Simulation summary

r²SCAN run on YCu (space group Pm-3m) finished: formation energy per atom = -0.2 eV per atom; vs measured: formation enthalpy -39 kJ/mol
r²SCAN run on Ti7Ta2Pd11 (space group P4mm, no. 99), spin-unpolarized finished: formation energy per atom = -0.5 eV per atom
r²SCAN run on PbBiAlTiO6 (space group R3m), (11-23) surface finished: surface energy per unit area = 1.0 J m-2
HSE06 run on SrThO3 (space group R3c) finished: computed energy gap = 5.2 eV